With PBEsol, we obtain for K$_{4}$IrO$_{4}$ (I4/m) an average volume per atom of 18.1 Å³/atom.
With MACE-MPA-0 (machine-learned potential), we obtain for Co$_{6}$Ni$_{2}$SiGe$_{3}$ (Pm) an average volume per atom of 11.4 Å³/atom.
Calculations on TiIrO$_{4}$ (Cmmm) with CHGNet 0.3.0 (machine-learned potential) yield an average volume per atom of 11.0 Å³/atom.
With PBE, we obtain for ordered MgS$_{0.5}$Se$_{0.5}$ (P$\bar{4}$m2) an average volume per atom of 25.5 Å³/atom.
Calculations on VMoN$_{2}$ (P$\bar{3}$m1) with r2SCAN yield an average volume per atom of 9.3 Å³/atom.
With PBE, we obtain for IrPtAg$_{2}$ (Pmm2) an average volume per atom of 16.2 Å³/atom.
Calculations on Sb4SeS3Te2 (Pm) with PET-MAD-S 1.6+D3(BJ) (machine-learned potential) yield an average volume per atom of 27.9 Å³/atom.
With LDA, we obtain for double perovskite Sr$_{2}$LiReO$_{6}$ (Fm$\bar{3}$m) an average volume per atom of 11.5 Å³/atom.
Experiment gives PdSb2 (Pa-3) a volume of 22.51 Å³/atom (diffraction). With PET-MAD-S 1.6 (machine-learned potential), we obtain for PdSb2 (Pa-3) an average volume per atom of 23.3 Å³/atom.
With PET-OMat-S (machine-learned potential), we obtain for TaCo$_{2}$Al (P4/mmm) an average volume per atom of 13.2 Å³/atom.
With PET-OMAD-S (machine-learned potential), we obtain for CsCd4P3 (R-3m) an average volume per atom of 25.3 Å³/atom.
When VO2 (P42/mnm) is measured, the volume is 9.77 Å³/atom (diffraction). Calculations on rutile VO2 (P42/mnm) with PET-OMat-S (machine-learned potential) (remark: doubtful: it relaxed to a cell whose proportions differ from the given one's by over 8%) yield an average volume per atom of 10.3 Å³/atom.
With LDA, we obtain for Ga$_{3}$P$_{2}$N (Cmc2$_{1}$) an average volume per atom of 16.4 Å³/atom.
Calculations on HfZrNb$_{2}$O$_{8}$ (P422) with MACE-MPA-0 (machine-learned potential) yield an average volume per atom of 11.3 Å³/atom.
With PET-OMAD-S (machine-learned potential), we obtain for ordered K$_{0.25}$Na$_{0.75}$H (Pm$\bar{3}$m) an average volume per atom of 16.2 Å³/atom.
Calculations on CrFe$_{4}$B$_{2}$Si (I4/mcm) with PET-OMat-S (machine-learned potential) yield an average volume per atom of 9.8 Å³/atom.